PET-OMat-S (machine-learned potential) predicts that ZnCuCs6Cl10 in I-42m has a volume of 36.5 A^3/atom.
PBEsol predicts that IrCo6 in P-3m1 has a volume of 11.1 A^3/atom.
rigid-ion Morse (force field) predicts that ZrSc2BaO6 in P4/mmm (remark: without LO-TO splitting) has a maximum zone-center phonon frequency (no LO-TO splitting) of 977 cm⁻¹.
PET-OMAD-S (machine-learned potential) gives La4Sb3 in I-43d (-0.8% [111] uniaxial strain) an energy relative to the unstrained structure of 0.319 meV atom⁻¹ and an axial stress under uniaxial loading (tensile positive) of -0.378 GPa.
PBEsol predicts that rocksalt GeSe in Fm-3m has a volume of 21.5 A^3/atom. In the lab, GeSe (Pnma) shows a volume of 22.57 Å³/atom (diffraction).
MACE-MPA-0 (machine-learned potential) predicts that Al2YLaO6 in R32 (-2% [0001] uniaxial strain) has a volume of 10.7 A^3/atom.
r2SCAN+D3(BJ) gives BAlNSb in Pmc21 (remark: doubtful: it includes the strain energy of another functional's geometry) a formation enthalpy of -0.22 eV per atom.
PBE predicts that ordered Hf0.25Zr0.75O2 in P-4m2 (+2.4% [001] uniaxial strain) has a harmonic mean of the directional hole effective masses of 1.333 m₀, an energy relative to the unstrained structure of 4.588 meV atom⁻¹ and an axial stress under uniaxial loading (tensile positive) of 5.262 GPa.